First-principles data

DFT-PBE gives Co₂AgAl in P6̄m2, No. 187 a ρ × λ (directional average) of 11.70 10⁻¹⁶ Ω m², a basal-plane ρλ of 11.77 10⁻¹⁶ Ω m² and a ρλ figure of merit for c-axis transport of 11.57 10⁻¹⁶ Ω m².
DFT-PBE gives Zr₂Al₃C₄ in P6₃/mmc, No. 194 a volume per atom of 12 A^3/atom.
SevenNet-0 (machine-learned potential) gives ordered Hf₀.₂₅Zr₀.₂₅Ti₀.₅Si in Pm, No. 6 a lowest zone-center optical phonon frequency (negative if imaginary) of 111.8 cm⁻¹.
HSE06@PBE gives 19H-SiC in P3m1 a theoretical bandgap of 2.9 eV. Experimentally, SiC (phase not stated) has a band gap of 2.3 eV (298 K, one of two polymorphs).
GFN1-xTB (tight binding) gives PbSi₅N₈ in Pm, No. 6 a volume per atom of 12 A^3/atom.
WC gives RbFeF₄ (rubidium tetrafluoroferrate(III)) in P4/mmm, No. 123 (remark: doubtful: it includes the strain energy of another functional's geometry) an enthalpy of formation of -2.4 eV/atom.
SevenNet-0 (machine-learned potential) predicts that PtNi₃Al₄ in Cmmm, No. 65 has a volume per atom of 13 A^3/atom.
PBE+U predicts that NaCa₂Co₃O₆ in Fmmm, No. 69 has a largest atomic spin magnetic moment of 1.350 μ_B.
DFT-PBE predicts that Si₄GeC₃ in Cm, No. 8 (+1.5% uniaxial strain along [010]) (remark: doubtful) has an energy relative to the unstrained structure of 1.619 meV per atom and a longitudinal stress in uniaxial tension (+) or compression (−) of 2.396 GPa.
DFT-PBE gives tetragonal yttrium oxychloride in P4/nmm, No. 129 (on the lattice of PrOCl) a theoretical direct band gap of 5.051 eV.
PBE+D3(BJ) gives Sb₄As₃I₃ in C2/m, No. 12 (-2% biaxial strain in the (001) plane) a distance from Sb to its farthest first-shell neighbor of 3.491 angstrom and an εzz (z normal to the (001) plane) of 2.628 %.
RPBE predicts that Ni (nickel) in Fm3̄m, No. 225 (+1.6% uniaxial strain along [001], other dimensions held) has a total magnetic moment per atom of 0.6 μB/atom. When unstrained Ni (Fm-3m) is measured, the saturation moment per atom is 0.606 μB (extrapolated to 0 K).
PET-OMAD-S+D3(BJ) (machine-learned potential) predicts that InGa7Se8 in P3m1 has a lowest zone-center optical phonon frequency (negative if imaginary) of 16.08 cm⁻¹.
DFT-PBE gives CdCo₃O₄ in P4̄m2, No. 115 (remark: not the ground state) a volume per atom of 13 A^3/atom.
DFT-PBEsol gives RuCoTiSi6 in I4mm a volume per atom of 14 A^3/atom.
WC predicts that ScAlO₃ (scandium aluminate) in I4/mcm, No. 140 has a volume per atom of 9 A^3/atom. As measured, ScAlO3 (Pnma) has a volume of 9.30 Å³/atom (293 K, diffraction).
rev-vdW-DF2 predicts that GaB₅N₃P₃ in P3m1, No. 156 (remark: doubtful: the k-mesh, or the interpolation on it, may be too coarse) has a density of states within about 0.4 eV of the Fermi energy of 0.101 states/eV per atom.
DFT-PBEsol predicts that Zn₂HfSnO₆ in R3, No. 146 (-0.8% biaxial strain in the (11-20) plane) has an electron effective mass m* of 0.29 mₑ.
PET-OMAD-S (machine-learned potential) predicts that Hf₄VTa₅Si₆ in P3, No. 143 (remark: without LO-TO splitting) has a highest Γ-point phonon frequency of 408 cm⁻¹.
DFT-PBEsol predicts that ordered Cd₀.₅Mg₀.₂₅Zn₀.₂₅Se in P222₁, No. 17 has a theoretical direct band gap of 1.108 eV.
PBE+SOC predicts that trigonal Te in P3121 has an elastic constant C44 of 26.97 GPa, a VRH Poisson's ratio of 0.217, a polycrystalline longitudinal sound velocity of 2.528 km s⁻¹, a shear sound speed (polycrystalline) of 1.520 km s⁻¹ and a Debye temperature (elastic) of 152.5 K. Experimentally, it has a C44 of 30.94 GPa (trigonal, single crystal, 298 K), a Poisson's ratio of 0.33 (hexagonal), a longitudinal speed of sound of 2610 m/s (hexagonal, 293 K), a transverse speed of sound of 1.41 km/s (polycrystal, 98% dense, ultrasonic pulse-echo) and a Debye temperature of 153 K (trigonal).
HSEsol gives a freestanding sheet of HfSeTe an ionisation energy of 5.1 eV.
r2SCAN+rVV10 predicts that GeZr4O10 in I4/mmm has a volume per atom of 11 A^3/atom.
SevenNet-0 (machine-learned potential) predicts that ordered In₀.₅Ga₀.₅Se₀.₅Te₀.₅ in Fmmm, No. 69 (+3.6% uniaxial strain along [100]) has a volume per atom of 30 A^3/atom.